According to DFT-PBEsol, the (110) surface of Bi2Ti2O7 (space group C2/m) (5.6 Å film) has a valence band maximum below the vacuum level of 6.71 eV.
According to DFT (LDA), BiAgPd₆ (space group P4/mmm) has a volume per atom of 15.5 Å3/atom.
According to BEEF-vdW, a V_N× center in InTi₃N (space group Cmmm) (30 atoms per supercell) has an electronic DOS in a window of about ±0.4 eV centered on the Fermi energy of 0.799 states/eV per atom.
At the SOGGA level, a neutral Rh vacancy in Ti2IrRhCo2Al2 (space group P-4m2) (32-atom cell, from the pure elements) (remark: doubtful: it includes the strain energy of another functional's geometry) shows a defect formation energy of 2.27 eV.
At the DFT-HSE06 level, the (010) surface of AlIn₂Sb₃ (space group Cm) (11.5 Å thin film) shows an electronic DOS in a window of about ±0.2 eV centered on the Fermi energy of 0.359 states/eV per atom.
At the r²SCAN+rVV10 level, a neutral O interstitial in PNO (space group I212121) (48-atom cell, from the pure elements) shows a defect formation energy of 1.32 eV.
At the DFT-HSE06 level, V substituting for In in delafossite AgInO2 (space group R-3m) (1 in 7) (remark: doubtful) shows a calculated largest energy gap near the Fermi level of 1.312 eV. Measurements on undoped AgInO2 (3-layer polytype, R-3m) find a band gap of 2.1 eV (powder, diffuse reflectance).
According to DFT-HSE06, Mo₃Zr₃N₄ (space group R32) has an electronic DOS in a window of about ±0.4 eV centered on the Fermi energy of 0.371 states/eV per atom.
At the MACE-MPA-0 (machine-learned potential) level, PdNi5Se8 (space group F-43m) shows a G_VRH of 27.03 GPa, an E_VRH of 73.80 GPa, a C11 of 121.0 GPa, a C12 of 76.40 GPa, a C44 of 30.75 GPa and an isotropic Poisson ratio (VRH) of 0.365.
According to DFT-HSE06, a neutral La interstitial in La2NiAg (space group P21/m) (32-atom cell) has an electronic DOS in a window of about ±0.4 eV centered on the Fermi energy of 0.695 states/eV per atom.
At the DFT-PBEsol level, a V_O× center (next to 3 Ir) in Ir₃MoO₈ (space group R3̄) (pure-element reservoirs, 24-atom supercell) shows a defect formation energy of 3.80 eV.
At the PBEsol+SOC level, the (101̄0) surface of Hg₂U (space group P6/mmm) (13.2 Å thin film) shows a magnetic moment of 1.05 μ_B/atom.
At the PET-MAD-S 1.6 (machine-learned potential) level, ordered NbTe₀.₅Se₀.₅S (space group Pm) (remark: doubtful: it includes the strain energy of another functional's geometry) shows a NbSeS–NbTeS mixing energy (R3m endmembers as reference) of -7.746 meV/atom.
At the BEEF-vdW level, Hf3ZrO (space group R-3m) shows an electronic DOS in a window of about ±0.4 eV centered on the Fermi energy of 0.766 states/eV per atom.
According to DFT-r2SCAN, PtLa₃Si₃ (space group P1̄) has an electronic DOS in a window of about ±0.4 eV centered on the Fermi energy of 0.633 states/eV per atom.
At the DFT-HSE06 level, the (101̄0) surface of Zn₃CuAu₂Sc₃ (space group P6̄2m) (12.2 Å thin film) shows an E_vac − EF of 3.58 eV.
According to DFT-r2SCAN, the (10-10) surface of La3Pd2NiSn3 (space group P-62m) (13.1 Å film) has a mean nearest-neighbour distance of 2.868 Å, a film thickness (nucleus to nucleus) of 11.76 Å and a shortest nearest-neighbor distance of 2.720 Å.
According to DFT-r2SCAN, a V_K× center in AuKBr₆ (space group P1̄) (pure-element reservoirs, 32-atom supercell) has a defect formation energy of 5.02 eV.
At the DFT (LDA) level, the (112̄0) surface of Al₂PtSr (space group R3̄m) (10.8 Å thin film) shows an E_vac − EF of 3.39 eV.
According to DFT (LDA), a neutral Rh-on-Ir antisite in Ti4IrRh (space group P4/mmm) (24-atom cell) has an electronic DOS in a window of about ±0.4 eV centered on the Fermi energy of 0.644 states/eV per atom.
According to DFT-r2SCAN, a Na_Ti× center in Ti₂NaCl₆ (space group P3̄1m) (27 atoms per supercell) has a total magnetization of the cell of 6 μ_B and a largest local spin magnetic moment μ_spin of 1.108 μ_B.
At the PET-OMat-S (machine-learned potential) level, the (001) surface of Nb₄GeSe₈ (space group F4̄3m) (5.2 Å thin film) shows an E_surf of 0.22 J/m2.
According to DFT-PBEsol, AlFe₃Si₂ (space group P4/mmm) has a C33 of 406.1 GPa, a C44 of 152.4 GPa, an isotropic Poisson ratio (VRH) of 0.248, a vL (polycrystal) of 8.104 km/s, a speed of sound (shear waves, polycrystal) of 4.694 km/s and a Debye temperature (elastic) of 707.1 K.
According to DFT-r2SCAN, GaBPSb (space group Cm) has a unit-cell parameter a of 19.50 Å, a lattice constant b of 3.763 Å and a cell parameter along the c axis of 6.608 Å.